DFT results

* A-type Y<sub>2</sub>O<sub>3</sub>, nitrogen at the oxygen position (6-fold site), 1 in 18: HISS (remark: doubtful) calculated largest E<sub>g</sub> near the Fermi energy 3.075 eV [experimental value: undoped Y2O3 (bixbyite, Ia-3): band gap = 5.5 eV]
* LiFeAl<sub>2</sub>O<sub>6</sub> (C2/m, monoclinic), ruthenium at the iron position, 1 in 5: WC (remark: not the ground state; doubtful) calculated largest E<sub>g</sub> near the Fermi energy 0.319 eV
* HP3-SiS<sub>2</sub>, rhenium at the silicon position, 1 in 8: WC calculated largest E<sub>g</sub> near the Fermi energy 1.033 eV, calculated HOMO-LUMO gap 0.250 eV
* Rb<sub>2</sub>KRhCl<sub>6</sub> (P-3m1, trigonal), neutral vacant chlorine site, 30-atom cell: r2SCAN+D3(BJ)-ATM calculated largest E<sub>g</sub> near the Fermi energy 1.514 eV, calculated HOMO-LUMO gap 1.514 eV
* Pb<sub>3</sub>CdSn<sub>2</sub>Se<sub>6</sub> (P1, triclinic): MS1 calculated largest E<sub>g</sub> near the Fermi energy 0.538 eV, calculated HOMO-LUMO gap 0.538 eV
* Li<sub>2</sub>TiTeO<sub>6</sub> (R3, rhombohedral), lead at the lithium position (3-fold site), 1 in 8: HSE calculated largest E<sub>g</sub> near the Fermi energy 1.905 eV, calculated HOMO-LUMO gap 0.000 eV [experimental value: undoped Li2TiTeO6 (Pnn2): band gap = 3.67 eV]
* Lu<sub>2</sub>ZnO<sub>4</sub> (C2/m, monoclinic), magnesium at the lutetium position (site 2 of 2), 1 in 8: HSE12 calculated largest E<sub>g</sub> near the Fermi energy 3.840 eV, calculated HOMO-LUMO gap 0.749 eV, total spin magnetic moment of the cell 1 Bohr magnetons, largest local magnetic moment (spin contribution) 0.482 Bohr magnetons
* CsCd<sub>4</sub>P<sub>3</sub> (P4/mmm, tetragonal), neutral vacant phosphorus site (4-fold site), 32-atom cell: TM (remark: doubtful) calculated largest E<sub>g</sub> near the Fermi energy 0.321 eV